## TiMoS2Se2 (P3m1)
HSE06+D3(BJ) results
density of states N(E) averaged over approximately EF ± 0.2 eV: 0.131 states/eV per atom

## K2O (Pnma, #62)
optB88-vdW results
calculated minimum direct band gap: 2.311 eV

## C2H3N (P21/c, #14)
rVV10 results
atomic volume: 9.7 Å3/atom
observed: volume = 11.06 Å³/atom (201 K, diffraction)

## Mn5Al3 (I4/mcm, #140)
GGA-PBEsol results
net magnetization: 1.32 μ_B/atom

## InBi (P4/nmm, #129), uniaxial [110] strain of -2%
r²SCAN results
lattice constant a: 4.825 Å
cell parameter along the c axis: 5.418 Å
density: 8.525 g/cm³
⟨dNN⟩: 3.081 Å
minimum distance from Bi to its nearest neighbors: 3.081 Å
longest Bi bond length in the first coordination shell: 3.081 Å
observed: unstrained InBi (P4/nmm): a = 5.015, c = 4.781 Å

## Ti2SiMoC4 (P3m1), -3% biaxial strain in the (0001) plane
LDA results
calculated energy band gap: 0.00 eV

## CrPd9Au2 (I4/mmm, #139)
TPSS results
density of states N(E) averaged over approximately EF ± 0.4 eV: 1.255 states/eV per atom
spin polarization near EF: 21.18 %
maximum site-projected spin moment: 3.077 Bohr magnetons

## Ga4Se3S (P63mc), +2.4% uniaxial strain along [1-100], other dimensions held
EV93 results
calculated energy band gap: 1.37 eV

## Fe2Co2Si (R-3m, #166)
LDA results
lowest optical phonon frequency at Γ (imaginary shown as negative): 225.0 1/cm

## Mg2ZrPbO6 (R3, #146), lattice parameters set to Mg2ZrSnO6 values
r²SCAN results
⟨dNN⟩: 2.026 Å
⟨d⟩ from the Pb site to its 6 NNs: 2.180 Å

## CrZn6Ga6 (C2/m, #12)
MACE-MPA-0 (machine-learned potential) results
shear modulus (VRH average): 18.46 GPa
E_VRH: 50.41 GPa
Hill-averaged Poisson ratio: 0.365
longitudinal sound velocity vl (polycrystalline): 3.603 km/s
polycrystalline transverse sound velocity: 1.660 km/s
Debye characteristic temperature from elastic data: 218.9 K

## cubic perovskite BaRuO3 (Pm-3m)
r²SCAN results
density of states N(E) averaged over approximately EF ± 0.2 eV: 0.257 states/eV per atom
spin polarization near EF: -53.11 %
maximum site-projected spin moment: 1.595 Bohr magnetons

## In3AsS3 (P21/m, #11)
GGA-PBEsol results
Debye characteristic temperature from elastic data: 261.9 K

## TaFeB (Cmcm, #63), at p = 8 GPa
HSE results
net magnetization: 0.76 μ_B/atom

## Ba2SrTi3O9 (Amm2), -1.5% biaxial strain in the (010) plane
LDA results
calculated energy band gap: 1.97 eV

## Mo2VTe4 (P-1, #2), lattice parameters set to Ti2VTe4 values
r²SCAN results
remark: doubtful: the cells may be in different spin or electronic states, so their differences needn't come from the stated change
density of states N(E) averaged over approximately EF ± 0.4 eV: 0.401 states/eV per atom
spin polarization near EF: 6.19 %
maximum site-projected spin moment: 2.600 Bohr magnetons

## HfZr2N (Cmmm, #65)
GGA-PBEsol results
density of states N(E) averaged over approximately EF ± 0.2 eV: 0.503 states/eV per atom
Fermi-surface average of vF: 4.068 10⁵ m/s
shear modulus (VRH average): 59.66 GPa
E_VRH: 155.0 GPa
Hill-averaged Poisson ratio: 0.299
longitudinal sound velocity vl (polycrystalline): 4.809 km/s

## ordered SnTe0.25S1.75 (P3m1, #156), -1.5% (0001) biaxial strain
HISS results
electron effective mass: 0.42 mₑ

## CB4Cl6O (R3m, #160), at p = 0.5 GPa
HSE06+D3 results
lowest optical phonon frequency at Γ (imaginary shown as negative): 34.53 1/cm

## BaSb4 (P21/c)
GGA-PBEsol results
density: 5.237 g/cm³
⟨dNN⟩: 2.918 Å
lattice constant a: 6.606 Å
length of lattice vector b: 5.967 Å
cell parameter along the c axis: 10.05 Å
lattice angle β of the conventional cell: 91.64 °

## ordered Ga0.5Al0.5P0.625As0.375 (Pmm2, #25), at p = 2 GPa
r²SCAN results
median optical transition energy: 4.933 eV

## Sr6FeCoC8 (P-1, #2)
GGA-PBEsol results
density: 4.379 g/cm³
⟨dNN⟩: 1.897 Å
lattice constant a: 6.028 Å
length of lattice vector b: 6.030 Å
cell parameter along the c axis: 8.248 Å
mean first-shell distance at the Sr site: 3.011 Å

## PbSnZn2Te4 (P3m1)
LDA results
remark: doubtful: the gap is so narrow that the bands may be crossed or inverted
calculated minimum direct band gap: 0.835 eV

## Rb2Al2BiAsH2 (Pm, #6), uniaxial [010] strain of -0.8%
GGA-PBEsol results
atomic volume: 25.4 Å3/atom

## vacancy-ordered double perovskite Rb2PtCl6 (Fm-3m), +1% biaxial strain in the (001) plane, other dimensions held
r²SCAN results
calculated minimum direct band gap: 2.167 eV

## HfSn4Se10 (P-3m1, #164)
rev-vdW-DF2 results
atomic volume: 26.1 Å3/atom

## FeCu2 (P21/m, #11), strained +4.5% in shear between [100] and [010]
GGA-PBEsol results
remark: not the ground state
⟨dNN⟩: 2.475 Å
minimum distance from Cu to its nearest neighbors: 2.480 Å
longest Cu bond length in the first coordination shell: 2.615 Å

## Zr3Ru2Cu (P4/mmm, #123)
TM results
density of states N(E) averaged over approximately EF ± 0.2 eV: 0.611 states/eV per atom

## AlNbO4 (P21212), +0.5% biaxial strain in the (100) plane
vdW-DF-cx results
atomic volume: 10.3 Å3/atom

## beta-Nb2C, uniaxial [11-20] strain of -1%
LDA results
density of states N(E) averaged over approximately EF ± 0.2 eV: 0.452 states/eV per atom

## Al3PAsSb (P3m1, #156)
GGA-PBEsol results
electron effective mass: 0.37 mₑ

## Li6Si (R-3m, #166)
SevenNet-l3i5 (machine-learned potential) results
ΔHf: -0.14 eV/atom